DFT results

SCAN run on ScBi2AlO6 (space group R3), +3% biaxial strain in the (0001) plane finished: volume = 12.9 Å³ per atom
MACE-MPA-0 (machine-learned potential) run on Rb2PtH4 (space group I4/mmm) finished: elastic constant C44 = 7.99 GPa, Poisson's ratio (Hill average) = 0.328, longitudinal speed of sound in a polycrystal = 2.693 km/s, transverse speed of sound in a polycrystal = 1.364 km/s, elastic Debye temperature = 164.9 K
MACE-MPA-0 (machine-learned potential) run on GeZrO4 (space group P-4m2) finished: lowest optical phonon at the zone centre (negative if imaginary) = -69.07 cm⁻¹
DFT-PBE run on wurtzite BP (space group P63mc) finished: lowest optical phonon at the zone centre (negative if imaginary) = 215.2 cm⁻¹
DFT (LDA) run on NiCuIn2 (space group P2/m) finished: lowest optical phonon at the zone centre (negative if imaginary) = 53.65 cm⁻¹
optB88-vdW run on CdI2-type hafnium(IV) telluride finished: density of states within about 0.2 eV of the Fermi level = 0.236 states/eV per atom, mean Fermi velocity = 3.768 10⁵ m/s, shear modulus (Hill average) = 21.39 GPa, Young's modulus (Hill average) = 52.74 GPa, elastic constant C11 = 86.31 GPa, elastic constant C12 = 21.05 GPa
DFT-PBE run on Al8P7As (space group R3m), ε_biax = -1.5% in the (0001) plane finished: lattice constant a = 3.854 Å, lattice constant c = 77.28 Å, density = 2.544 g/cm³, mean distance to the nearest neighbour = 2.372 Å, shortest distance from As to its first shell of neighbours = 2.411 Å, longest distance from As to its first shell of neighbours = 2.469 Å
DFT-PBEsol run on ZnCd3S4 (space group Cm), +2% uniaxial deformation along [001] finished: energy relative to the unstrained cell = 1.575 meV/atom, uniaxial stress, positive in tension = 1.175 GPa
PBE+U run on Na3Li2VO4 (space group Pmn21) finished: formation energy = -1.92 eV per atom
SevenNet-l3i5 (machine-learned potential) run on MgMnTe2 (space group Cm), +0.75% uniaxial deformation along [001] finished: energy relative to the unstrained cell = 0.305 meV/atom, uniaxial stress, positive in tension = 0.387 GPa
DFT (r2SCAN) run on TaWMoP3 (space group Cm) finished: calculated band gap = 0.00 eV
PBE+D3(BJ) run on Zn2PCl (space group P3m1) finished: formation energy = -0.42 eV per atom
PET-OMat-S+D3(BJ) (machine-learned potential) run on Mg3ZnTe4 (space group P-43m) finished: volume = 31.8 Å³ per atom
GW (G0W0@PBE) run on B2NP (space group R3m), under biaxial strain of +1.5% in the (0001) plane, other dimensions fixed finished: calculated band gap = 1.46 eV
optB88-vdW run on ScSb3Se3Te3 (space group R3m) finished: calculated smallest direct gap = 0.688 eV
DFT (LDA) run on MgBe2P2 (space group P-3m1), -0.8% uniaxial strain along [11-20] finished: volume = 13.7 Å³ per atom
DFT (LDA) run on Au4O3S3 (space group C2) finished: volume = 16.2 Å³ per atom
DFT-PBE run on Li2TaNbS6 (space group R3), under biaxial strain of +2% in the (0001) plane, other dimensions fixed finished: hole mass (harmonic mean over directions) = 0.838 m_e, energy relative to the unstrained cell = 5.039 meV/atom, mean in-plane stress, positive in tension = 2.103 GPa
SevenNet-l3i5 (machine-learned potential) run on cubic strontium titanium trioxide, +1.5% uniaxial deformation along [111] finished: volume = 12.4 Å³ per atom; vs experiment: unstrained SrTiO3 (Pm-3m): volume = 11.91 Å³/atom (diffraction)
r²SCAN+rVV10 run on In2TaNb3Ge4Sb2 (space group I4mm) finished: density of states within about 0.4 eV of the Fermi level = 0.489 states/eV per atom
BLYP run on Cu2AlSe2 (space group I4/mmm) finished: density of states within about 0.2 eV of the Fermi level = 0.611 states/eV per atom
DFT-PBEsol run on Cd2AsCl (space group R3m), ε_biax = +2.4% in the (0001) plane finished: strain normal to the (0001) plane = -2.180 %
PBE+D3(BJ) run on W3NbS8 (space group P-6m2), +1.5% biaxial strain in the (0001) plane (remark: doubtful) finished: density of states within about 0.4 eV of the Fermi level = 0.188 states/eV per atom
GW (G0W0@PBE) run on A-type yttrium sesquioxide finished: calculated smallest direct gap = 6.081 eV; vs experiment: Y2O3 (Ia-3): band gap = 5.5 eV
DFT (LDA) run on Ti4PdPt3Ge4 (space group P-43m) finished: volume = 16.9 Å³ per atom
vdW-DF run on ZrSnS3Se (space group P3m1), -0.75% uniaxial strain along [1-100] finished: hole mass (harmonic mean over directions) = 0.308 m_e
LDA+U run on cubic lead(II) titanate, Pm-3m starting model finished: volume = 12.0 Å³ per atom; vs experiment: PbTiO3 (P4mm): volume = 12.68 Å³/atom (298 K, diffraction)
hybrid DFT (HSE06) run on In2Ga2Se3Te (space group P3m1), ε_biax = -4.5% in the (0001) plane (remark: doubtful: the step to a band edge, which was taken from another method's bands, may not hold here) finished: calculated smallest direct gap = 0.553 eV
optB88-vdW run on P2TeSe (space group R-3m) finished: density of states within about 0.2 eV of the Fermi level = 0.517 states/eV per atom, shear modulus (Hill average) = 29.80 GPa, Young's modulus (Hill average) = 78.12 GPa, elastic constant C11 = 107.7 GPa, elastic constant C12 = 43.33 GPa, elastic constant C13 = 56.66 GPa
DFT-PBE run on Pd2CdAl3 (space group Fmm2), on the lattice of Pd2InAl3 finished: density of states within about 0.2 eV of the Fermi level = 0.407 states/eV per atom
DFT (LDA) run on Pb2FeNbO6 (space group P4/mmm) finished: density of states within about 0.2 eV of the Fermi level = 0.327 states/eV per atom, spin polarisation near the Fermi level = -48.40 %, largest spin moment on one atom = 2.801 μB; vs experiment: PbFe0.5Nb0.5O3 (alloy, rhombohedral perovskite, R3): ordered moment = 0.8 μB (polycrystal, for Fe, 77 K, neutron diffraction)
DFT-PBE run on TiRu2Al (space group Fm-3m), in the unit cell of TiNi2Al finished: density of states within about 0.2 eV of the Fermi level = 0.827 states/eV per atom, mean Fermi velocity = 3.578 10⁵ m/s